First-principles data

r2SCAN predicts that Ti3SiO (Cmcm) has an atomic volume of 13 Å³/atom.

r2SCAN gives BiSc3(BO3)4 (R32) an atomic volume of 11 Å³/atom.

r2SCANh gives marcasite-type RuTe2 an atomic volume of 23 Å³/atom. When RuTe2 (Pnnm) is measured, the volume is 22.66 Å³/atom (diffraction).

r2SCAN+U predicts that YCu2O4 (C2/c) has an atomic volume of 11 Å³/atom.

vdW-DF-cx predicts that As3Se2S (P-3m1) has an atomic volume of 22 Å³/atom.

r2SCAN+rVV10 predicts that Pd3Pb2Sb (Cmc21) has an atomic volume of 21 Å³/atom.

r2SCAN gives Tb3Mn2Co7 (R-3m) an atomic volume of 15 Å³/atom.

r2SCAN+rVV10 gives SrWN3 (P21/c) an atomic volume of 16 Å³/atom.

r2SCANh predicts that CaW2O6 (Cmcm) (no spin) has an atomic volume of 13 Å³/atom.

HSE06 predicts that Pb2O(SO4) (C2/m) has an atomic volume of 16 Å³/atom. In the lab, it shows a volume of 15.61 Å³/atom (diffraction).

LDA gives Sr2SnBi2 (Cmc21) an atomic volume of 34 Å³/atom.

r2SCAN gives BaLaCuTe3 (Pnma) an atomic volume of 34 Å³/atom. Measurements on it find a volume of 32.60 Å³/atom (diffraction).

r2SCAN predicts that BiVO4 (Pbcn) has an atomic volume of 13 Å³/atom. When it is measured, the volume is 13.46 Å³/atom (diffraction).

r2SCAN+rVV10 gives Si2Se (P21212) an atomic volume of 22 Å³/atom.

r2SCAN+rVV10 predicts that PdIn3Sn (C2221) (no spin) has an atomic volume of 24 Å³/atom.

r2SCAN gives sulvanite Cu3NbSe4 (P-43m) an atomic volume of 23 Å³/atom.

r2SCAN gives KB6 (Pm-3m) an atomic volume of 11 Å³/atom.

r2SCAN gives HfAu2 (I4/mmm) an atomic volume of 18 Å³/atom.

r2SCAN predicts that Pd6Ag3Te (P21/m) has an atomic volume of 16 Å³/atom.

r2SCAN gives La3Ga5O12 (Ia-3d) an atomic volume of 13 Å³/atom.

r2SCAN gives Ti3Zn2O (P4132) an atomic volume of 13 Å³/atom.

r2SCAN gives ScHf2Sb (Cmcm) an atomic volume of 23 Å³/atom.

LDA predicts that SiTe2 (P-3m1) has an atomic volume of 26 Å³/atom.

rev-vdW-DF2 gives CaF2 (Pnma) an atomic volume of 12 Å³/atom. When CaF2 (Fm-3m) is measured, the volume is 13.59 Å³/atom (diffraction).

r2SCAN predicts that Ti6ON2 (Pnnm) has an atomic volume of 12 Å³/atom.

HSE06 predicts that Na2Ti12O25 (P1) has an atomic volume of 12 Å³/atom.

r2SCAN gives Y3Se4 (Cmmm) an atomic volume of 27 Å³/atom.

r2SCAN+rVV10 predicts that Th2NiC2 (I4/mmm) has an atomic volume of 17 Å³/atom.

r2SCAN+rVV10 gives CuHg2GaSe4 (I-4) an atomic volume of 25 Å³/atom.

r2SCAN predicts that ZnMoN2 (P63mc) has an atomic volume of 10 Å³/atom.

r2SCAN+rVV10 gives PbZrO4 (P-421m) an atomic volume of 12 Å³/atom.

r2SCAN predicts that olivine Co2SiO4 has an atomic volume of 10 Å³/atom. As measured, it has a volume of 10.51 Å³/atom (2 K, diffraction).